Simulation summary

Q: What does PBE give for the potassium copper niobium selenide KCu2NbSe4 (Ama2, No. 40) (remark: doubtful)?
A: The conduction-band effective mass is 1.47 m_e.

Q: What does WC give for L10 NiFe (P4/mmm, No. 123)?
A: The magnetic moment is 1.60 μB/atom.
Measurements on Fe0.5Ni0.5 (alloy, Fm-3m) find a saturation moment per atom of 1.65 μB (magnetisation).